| formula | space group | system | method | volume per atom [Å3/atom] | lab value |
|---|---|---|---|---|---|
| RbH | P63/mmc | - | MS2 | 32.7 | RbH (Fm-3m): volume 27.35 Å³/atom (298 K, diffraction) |
| alpha-quartz SiO2 | P3221 | - | DFT-PBE | 13.4 | volume 12.56 Å³/atom (diffraction) |
| W2MoN3 | P-6m2 | biaxially strained by +2% in the (0001) plane | AM05 | 10.2 | - |
| LiMnC2O6 | R32 | - | DFT-PBE | 10.1 | - |
| geikielite (MgTiO3) | R-3 | - | DFT-r2SCAN | 10.2 | volume 10.25 Å³/atom (diffraction) |
| NbSnS4 | P3m1 | - | PBE+D3(BJ) | 20.6 | - |
| Cd4SSe2Te | Pm | +1.5% uniaxial deformation along [010] | Stillinger-Weber (force field) | 28.6 | - |
| ScInAlN3 | Imm2 | -1.5% uniaxial deformation along [001] | SevenNet-l3i5 (machine-learned potential) | 11.0 | - |
| hcp Ru | - | - | DFT-PBEsol | 13.3 | volume 13.57 Å³/atom (diffraction) |
| Sc3GaAl4O12 | R3 | - | SevenNet-l3i5 (machine-learned potential) | 9.9 | - |
| B1 BaS | - | - | DFT (LDA) | 31.1 | volume 32.58 Å³/atom (diffraction) |
| Tl2CdSnTe4 | I-42m | -1.5% uniaxial deformation along [110] | MACE-MPA-0 (machine-learned potential) | 35.0 | unstrained Tl2CdSnTe4 (I-42m): volume 32.02 Å³/atom (175 K, diffraction) |